Calculations on ordered WS0.75Se0.5Te0.75 [Pm] with optB88-vdW yield a volume of 23.7 A^3/atom.
With EAM (force field), we obtain for B2 AlCo (-0.5% equibiaxial strain in (110)) a volume of 10.9 A^3/atom.
With PET-OMat-S+D3(BJ) (machine-learned potential), we obtain for InSbSeTe2 [R3m] (under uniaxial strain of -1.5% in the [1-100] direction) a volume of 28.7 A^3/atom.
With DFT (PBE), we obtain for Ag2TaNbO6 [R-3] a volume of 12.4 A^3/atom.
With PET-OMat-S+D3(BJ) (machine-learned potential), we obtain for Ga5PAs4 [Cm] a volume of 22.4 A^3/atom.
Calculations on W3Ti [P2/m] (under uniaxial strain of -0.75% in the [001] direction) with DFT (PBE) yield a volume of 15.9 A^3/atom.
With PET-MAD-S 1.6 (machine-learned potential), we obtain for ordered CdS0.5Te0.5 [P4/mmm] a volume of 24.4 A^3/atom.
Calculations on In3GaNSb3 [Pmm2] with DFT (PBEsol) yield a volume of 27.3 A^3/atom.
Measurements on SiC (R3m) find a volume of 10.35 Å³/atom (diffraction). Calculations on SiC [C2] with GFN1-xTB (tight binding) yield a volume of 11.4 A^3/atom.
With PBE+D3, we obtain for Rb5PI2 [P4/mmm] (at a pressure of 1 GPa) a volume of 48.6 A^3/atom.
Calculations on zinc-blende GaSb [F-43m] with SCAN yield a volume of 28.4 A^3/atom.
Calculations on TiMg2GeS6 [R3] with MACE-MPA-0 (machine-learned potential) yield a volume of 19.5 A^3/atom.
Calculations on Hf2SSe3 [P3m1] with PET-OMat-S+D3(BJ) (machine-learned potential) yield a volume of 23.6 A^3/atom.
With SevenNet-0 (machine-learned potential), we obtain for ordered Si0.5Ge0.375Sn0.125 [Pmm2] a volume of 23.1 A^3/atom.
Calculations on CSi7 [Amm2] (-1.2% biaxial strain in the (100) plane) with DFT (PBEsol) yield a volume of 17.0 A^3/atom.
With SevenNet-l3i5 (machine-learned potential), we obtain for AlScGaInSe6 [R3] a volume of 23.7 A^3/atom.
In experiments on unstrained SnS (Pnma), the volume is 24.31 Å³/atom (diffraction). With rev-vdW-DF2, we obtain for SnS [Imm2] (+1.2% equibiaxial strain in (010)) a volume of 25.2 A^3/atom.
Calculations on In4AsN3 [P-43m] (under uniaxial strain of -1.5% in the [001] direction) with DFT (PBE) yield a volume of 18.8 A^3/atom.
With DFT (PBE), we obtain for Sn3CrSm [P63/mmc] a volume of 24.0 A^3/atom.
With BLYP, we obtain for WHfO4 [P4/mmm] a volume of 10.9 A^3/atom.
As measured, PdBi2 (I4/mmm) has a volume of 24.46 Å³/atom (diffraction). Calculations on β-PdBi2 with DFT (LDA) yield a volume of 23.9 A^3/atom.
Calculations on ScLiTe2 [R3m] with DFT (PBE) yield a volume of 34.1 A^3/atom.
With r²SCAN+rVV10, we obtain for Na2CaH2Cl2 [P4/mmm] a volume of 23.2 A^3/atom.
Calculations on VWCO [P3m1] with DFT (PBE) yield a volume of 11.7 A^3/atom.